Simulation summary

We ran LAK on Ni$_2$Al$_3$ in I4/mmm, no. 139 and found that its calculated band gap is 0.00 eV.
We ran r²SCAN on FePtMn2Ni4 in Amm2 and found that its N(E) within ~0.4 eV of E$_F$ is 0.583 states/eV per atom, its spin polarization near E$_F$ is -41.55 % and its largest atomic spin magnetic moment is 3.676 μB.
We ran vdW-DF-cx on CoCuF$_4$ in P-42$_1$m, no. 113 (2:2 superlattice) (remark: doubtful: it includes the strain energy of another functional's geometry) and found that its formation enthalpy is -1.67 eV/atom.
We ran HSE on Gd$_2$Ir$_3$Rh$_3$C$_2$ in R-3m, no. 166 (1:1 superlattice) and found that its net spin moment is 1.39 μB/atom.
When CuCNSe in R3m, no. 160 is calculated with GGA-PBEsol, the relative permittivity ε$_r$ (electronic contribution, averaged over directions) is 5.056 and the orientationally averaged refractive index in the long-wavelength limit is 2.249.
We ran PBEsol+SOC on Cr$_2$P in Fm-3m, no. 225 and found that its net spin moment is 1.13 μB/atom.
We ran GGA-PBEsol on Ga2BiAs in P-4m2 and found that its mean atomic volume is 27.0 Å3/atom.
When ZnCdC$_2$N$_4$ in R-3m, no. 166 (2:2 superlattice) is calculated with r²SCAN, the crystallographic density D$_x$ is 4.483 g/cm³, the average nearest-neighbor distance is 1.492 angstrom, the unit cell dimension a is 3.390 angstrom, the lattice parameter c is 57.56 angstrom, the Cd–neighbour distance averaged over the 6 closest atoms is 2.336 angstrom and the Zn–neighbour distance averaged over the 6 closest atoms is 2.228 angstrom.
We ran rMS-RPBEl on HfCrCu$_6$ in P4/mmm, no. 123 (1:1 superlattice) and found that its mean atomic volume is 13.5 Å3/atom.
We ran MACE-MPA-0 (machine-learned potential) on Zr$_2$Sc$_2$Co$_3$Ga in P4mm, no. 99 (2:2 superlattice) and found that its Debye temperature from elastic wave velocities is 334.2 K.
When Fe2NiGa in F-43m is calculated with TPSS, the N(E) within ~0.4 eV of E$_F$ is 0.588 states/eV per atom, the spin polarization near E$_F$ is -17.25 % and the largest atomic spin magnetic moment is 2.612 μB.
In the lab, FeCo2Si (Fm-3m) shows a = 5.645 Å (powder XRD). We ran GGA-PBEsol on Heusler FeCo$_2$Si and found that its crystallographic density D$_x$ is 7.863 g/cm³, its average nearest-neighbor distance is 2.401 angstrom, its unit cell dimension a is 5.545 angstrom and its Si–neighbour distance averaged over the 8 closest atoms is 2.401 angstrom.
When ordered Sc$_{0.5}$In$_{0.5}$N in P-4m2, no. 115 (1:1 superlattice) is calculated with LDA, the formation enthalpy is -1.05 eV/atom.
We ran mBEEF on TiSi2-type TiGe$_2$ and found that its N(E) within ~0.4 eV of E$_F$ is 0.366 states/eV per atom.
When NiCu$_3$ in I4/mmm, no. 139 is calculated with PET-OMat-S (machine-learned potential), the formation enthalpy is 0.01 eV/atom.
When ZrRu$_2$Ge$_2$ in I4/mmm, no. 139 is calculated with GGA-PBEsol, the Debye temperature from elastic wave velocities is 334.7 K.
We ran HSE on Ni4BC in P-3m1 (2 + 2 superlattice) (remark: doubtful: it includes the strain energy of another functional's geometry) and found that its formation enthalpy is 0.16 eV/atom.
When CaGeN in P4/nmm, no. 129 is calculated with r²SCAN, the calculated band gap is 0.00 eV.
When MgZn$_3$Hg$_2$Te$_2$Se$_4$ in Cm, no. 8 is calculated with PET-OMAD-S (machine-learned potential), the mean atomic volume is 26.9 Å3/atom.
We ran r²SCAN on LiNaTaNbSe$_6$ in Amm2, no. 38 (2:2 superlattice) and found that its reciprocal of the direction-averaged inverse hole effective mass is 0.873 m_0.
We ran HSE on CsScTe2 in R-3m and found that its crystallographic density D$_x$ is 4.988 g/cm³, its average nearest-neighbor distance is 3.170 angstrom, its unit cell dimension a is 4.349 angstrom, its lattice parameter c is 26.41 angstrom and its Sc–neighbour distance averaged over the 6 closest atoms is 2.970 angstrom.
We ran GGA-PBEsol on Ti2Ru3BiSb in R3m (2 + 2 superlattice) and found that its mean atomic volume is 17.0 Å3/atom.
We ran r²SCAN on ordered TaMo$_{1.5}$W$_{1.5}$ in Pmmn, no. 59 (2:2 superlattice) and found that its calculated band gap is 0.00 eV.
We ran MACE-MPA-0 (machine-learned potential) on Ga$_4$AsPSb$_2$ in R-3m, no. 166 (2:2 superlattice) and found that its C$_{44}$ is 37.07 GPa, its isotropic Poisson ratio (VRH) is 0.302, its longitudinal sound speed in the polycrystalline material is 3.722 km s⁻¹, its shear sound speed (polycrystalline) is 1.981 km s⁻¹ and its Debye temperature from elastic wave velocities is 239.4 K.
When a two-dimensional (2D) nanosheet of SnAsSe$_3$ (2L, θ = 180°, Se aligned over a deeper Se atom) is calculated with BEEF-vdW, the N(E) within ~0.2 eV of E$_F$ is 0.596 states/eV per atom and the bilayer binding energy is 0.206 J/m^2.
When CoRhIn4 in Pmmm (2 + 2 superlattice) is calculated with LDA, the N(E) within ~0.4 eV of E$_F$ is 0.601 states/eV per atom.
We ran HSE on ThPbS$_3$ in P2$_1$/m, no. 11 and found that its formation enthalpy is -1.51 eV/atom.
When AgAuC2O6 in R-3 (1 + 1 superlattice) is calculated with r²SCAN, the mean atomic volume is 11.6 Å3/atom.
We ran optB88-vdW on MnCrS$_4$ in P-6m2, no. 187 (1:1 superlattice) and found that its net spin moment is 0.17 μB/atom.
When MnGaB in C2/m, no. 12 is calculated with r²SCAN, the mean atomic volume is 10.3 Å3/atom.
As measured, Zn2PN3 (Cmc21) has a band gap of 4.2 eV (powder, N K-edge X-ray emission and absorption spectroscopy). When Zn2PN3 in Cmc21 is calculated with HSE, the calculated band gap is 4.17 eV.
Experiment gives CuAlO2 (R-3m) a volume of 10.04 Å³/atom (diffraction). When delafossite CuAlO2 in R-3m is calculated with GGA-PBEsol, the mean atomic volume is 9.9 Å3/atom.